DFT results

alpha-GeTe in R3m, at a pressure of 0.5 GPa by SCAN → volume 26.3 Å³ per atom [lab value: GeTe (Fm-3m) at ambient pressure: volume = 26.81 Å³/atom (diffraction)]
Ge₅Sn in I4̄m2 by PBE → volume 25.9 Å³ per atom
cubic InP in F4̄3m, (001) in-plane biaxial strain of +0.75% by GFN1-xTB (tight binding) → volume 26.8 Å³ per atom [lab value: unstrained InP (F-43m): volume = 25.03 Å³/atom (diffraction)]
tetragonal PtS, ε_[001] = +1%, uniaxial by SevenNet-0 (machine-learned potential) → volume 19.1 Å³ per atom [lab value: unstrained PtS (P42/mmc): volume = 18.36 Å³/atom (diffraction)]
Heusler ScAg₂In by LDA → volume 17.9 Å³ per atom [lab value: volume = 18.97 Å³/atom (diffraction)]
antifluorite Na2S in Fm-3m by rVV10 → volume 23.0 Å³ per atom [lab value: volume = 23.39 Å³/atom (diffraction)]
Ga₂AlN₃ in Imm2 by PBEsol → volume 11.1 Å³ per atom
rutile PtO₂ by PBEsol → volume 10.9 Å³ per atom